DFT results

wurtzite BP (#186) (biaxial ε∥ = -0.5%, (0001) plane) was studied in GGA-PBE, where its mean atomic volume equals 11.7 Å^3/atom. As measured, unstrained BP (F-43m) has a volume of 11.68 Å³/atom (diffraction). ZrNbN₂ (#123) (biaxial ε∥ = +1%, (001) plane) was studied in GGA-PBEsol, where its mean atomic volume equals 11.3 Å^3/atom. Within LDA, MoCo₃GeSi₃ (#146) (pressure: 4 GPa) is found to have a mean atomic volume of 11.6 Å^3/atom. Within GGA-PBEsol, HfZn (Pm-3m) is found to have a mean atomic volume of 17.2 Å^3/atom. Within vdW-DF-C09, TiWO₅ (#38) (biaxial ε∥ = +2.4%, (001) plane) is found to have a mean atomic volume of 13.4 Å^3/atom. Li₂NiCo₃O₈ (#160) (pressure: 6 GPa) was studied in MACE-MPA-0 (machine-learned potential), where its mean atomic volume equals 9.2 Å^3/atom. TiGeO4 (P-421m) was studied in GGA-PBE, where its mean atomic volume equals 10.2 Å^3/atom. VCo3GeSi3 (R3) was studied in MACE-MPA-0 (machine-learned potential), where its mean atomic volume equals 11.8 Å^3/atom. Within LDA, HfZrVN₃ (#164) (ordered P3̄m1 structure with 33% unlike-atom pairs) is found to have a mean atomic volume of 10.4 Å^3/atom. Within SevenNet-0 (machine-learned potential), Sc₂Ga₂AlN₅ (#160) is found to have a mean atomic volume of 10.1 Å^3/atom. Within PET-OMat-S (machine-learned potential), ordered Ba₀.₅Ca₀.₅Si₂ (#164) is found to have a mean atomic volume of 23.5 Å^3/atom. Within GGA-PBE, NbZrO₄ (#123) (under uniaxial strain of +3.6% in the [110] direction) is found to have a mean atomic volume of 11.0 Å^3/atom. Within Stillinger-Weber (force field), wurtzite CdTe is found to have a mean atomic volume of 34.0 Å^3/atom. As measured, CdTe (F-43m) has a volume of 34.01 Å³/atom (diffraction). Within PET-OMat-S (machine-learned potential), zinc-blende Si₀.₅Sn₀.₅ (under uniaxial strain of +1% in the [111] direction) is found to have a mean atomic volume of 28.2 Å^3/atom. Within r²SCAN, Nb₃VC₃Si (#156) (under uniaxial strain of -1% in the [11̄00] direction) is found to have a mean atomic volume of 11.9 Å^3/atom. Within SevenNet-l3i5+D3(BJ) (machine-learned potential), RbLiMgF₄ (#123) is found to have a mean atomic volume of 15.2 Å^3/atom.